Crystal & Space group & System & Theory & Magnetic moment [μB per atom] & experiment \\
\hline
Ba2NiCdC6 & Fm-3m & - & LDA & 0.0 & - \\
orthorhombic LiCuVO4 & - & - & PBEsol & 0.1 & saturation moment per atom = 0.1643 μB (single crystal, in a saturating field, along c, 1.3 K, pulsed-field magnetisation) \\
AlV2O4 & Fd-3m & started as Fd-3m & r²SCAN+rVV10 & 0.7 & - \\
Mn6AgZnN2 & #123 & - & RPBE & 1.1 & - \\